Crystal & Symmetry & Method & Remark & Result & measured \\
\hline
Mg$_2$TcN$_3$ & P$\bar{1}$, #2 & HSE06 & - & calculated minimum direct band gap 1.99 eV & - \\
CaZn$_2$Sb$_2$ & P$\bar{3}$m1, #164 & GW (G0W0 from HSE06) & - & calculated minimum direct band gap 0.68 eV; QP renormalization factor Z$_{VBM}$ 0.79; quasiparticle renormalization factor Z at the CBM 0.79 & band gap = 0.26 eV (polycrystal, thermal gap from the Seebeck maximum) \\
samarium gallium garnet (Sm$_3$Ga$_5$O$_{12}$) & - & HSE06 & 4f levels left out & calculated minimum direct band gap 5.11 eV & - \\
Cu$_2$Fe$_3$P$_6$TeO$_{24}$ & P1, #1 & r2SCAN+U & - & calculated minimum direct band gap 0.47 eV; calculated SOC-corrected band gap 0.38 eV & - \\
TlI$_3$ & R$\bar{3}$m, #166 & HSE06 & - & calculated minimum direct band gap 1.91 eV; calculated SOC-corrected band gap 1.18 eV; calculated E$_g$^dir (with SOC) 1.81 eV & - \\
Na$_2$HAsO$_4$ & P2$_1$, #4 & HSE06 & - & calculated minimum direct band gap 5.79 eV; calculated SOC-corrected band gap 5.66 eV & - \\
Ag3SbSe2S2 & C2 & HSE06 & - & calculated minimum direct band gap 1.07 eV; calculated SOC-corrected band gap 1.06 eV; calculated E$_g$^dir (with SOC) 1.06 eV & - \\
CsCuICl$_6$ & P1, #1 & HSE06 & - & calculated minimum direct band gap 2.78 eV; calculated SOC-corrected band gap 2.60 eV & - \\
TlSrIO$_6$ & P$\bar{3}$1c, #163 & HSE06 & - & calculated minimum direct band gap 3.30 eV; calculated SOC-corrected band gap 3.27 eV; calculated E$_g$^dir (with SOC) 3.28 eV & - \\
CaYb2SbBr3 & P4/mmm & r2SCAN+rVV10 & - & calculated minimum direct band gap 0.08 eV; calculated SOC-corrected band gap 0.00 eV & - \\
Na$_2$ThP$_2$ & P$\bar{3}$m1, #164 & HSE06 & - & calculated minimum direct band gap 2.25 eV; calculated SOC-corrected band gap 1.94 eV; calculated E$_g$^dir (with SOC) 2.20 eV & - \\
Ba$_7$CuFe$_6$F$_{34}$ & C2/m, #12 & HSE06 & - & calculated minimum direct band gap 4.52 eV & - \\
RbH & Pm$\bar{3}$m, #221 & HSE06 & - & calculated minimum direct band gap 4.30 eV; calculated SOC-corrected band gap 3.32 eV & RbH (Fm-3m): optical gap = 4.91 eV (at an unstated temperature, by optical transmission) \\
Tl$_5$SbS$_4$Cl$_2$ & Amm2, #38 & HSE06 & - & calculated minimum direct band gap 2.21 eV; calculated SOC-corrected band gap 1.78 eV; calculated E$_g$^dir (with SOC) 2.10 eV & - \\
Lu$_2$Ti$_2$O$_5$Se$_2$ & I4/mmm, #139 & r2SCAN & - & calculated minimum direct band gap 0.49 eV & - \\
Tl$_2$PaNpO$_6$ & I4/mmm, #139 & HSE06 & - & calculated minimum direct band gap 3.12 eV & - \\
Na$_4$MoO$_2$N$_2$ & P$\bar{1}$, #2 & HSE06 & - & calculated minimum direct band gap 3.56 eV; calculated SOC-corrected band gap 3.49 eV & - \\
BaMgSbH & P3m1, #156 & HSE06 & - & calculated minimum direct band gap 2.74 eV; calculated SOC-corrected band gap 2.15 eV; calculated E$_g$^dir (with SOC) 2.57 eV & - \\
C$_8$H$_{19}$N$_3$O$_2$SSn$_2$ & P$\bar{1}$, #2 & r2SCAN+rVV10 & - & calculated minimum direct band gap 3.61 eV; calculated SOC-corrected band gap 3.61 eV & - \\
RbCaBr$_3$ & Pnma, #62 & HSE06 & - & calculated minimum direct band gap 5.96 eV; calculated SOC-corrected band gap 5.79 eV; calculated E$_g$^dir (with SOC) 5.79 eV & - \\
Pb$_2$PtO$_6$ & Pnnm, #58 & HSE06 & - & calculated minimum direct band gap 1.17 eV; calculated SOC-corrected band gap 0.92 eV; calculated E$_g$^dir (with SOC) 1.15 eV & - \\
RbK2PtO2 & Pnnm & HSE06 & - & calculated minimum direct band gap 1.67 eV & - \\
trigonal RbScGeCl6 & #149 & r2SCAN+rVV10 & - & calculated minimum direct band gap 3.42 eV & - \\
In$_2$SiClF$_5$ & I4mm, #107 & HSE06 & - & calculated minimum direct band gap 4.12 eV; calculated SOC-corrected band gap 3.83 eV & - \\
La$_3$EuZr$_4$O$_{14}$ & R$\bar{3}$m, #166 & HSE06 & - & calculated minimum direct band gap 3.06 eV & - \\
YCrSe$_3$ & Pnma, #62 & HSE06 & - & calculated minimum direct band gap 0.72 eV & - \\
K3AmF8 & I4/mmm & HSE06 & - & calculated minimum direct band gap 2.51 eV & - \\
Dy$_5$Mo$_2$O$_{12}$ & C2, #5 & HSE06 & 4f levels left out & calculated minimum direct band gap 1.49 eV & - \\
Cr$_4$GeS$_8$ & F$\bar{4}$3m, #216 & HSE06 & - & calculated minimum direct band gap 0.86 eV & - \\
monoclinic RbTlSnTe2 & #12 & r2SCAN+rVV10 & - & calculated minimum direct band gap 0.25 eV; calculated SOC-corrected band gap 0.13 eV & - \\
C$_4$H$_4$CdN$_{10}$ & Pbcn, #60 & HSE06 & - & calculated minimum direct band gap 1.76 eV; calculated SOC-corrected band gap 1.76 eV & - \\
C$_{19}$H$_{15}$BrO$_3$ & P$\bar{1}$, #2 & r2SCAN+rVV10 & - & calculated minimum direct band gap 2.36 eV & - \\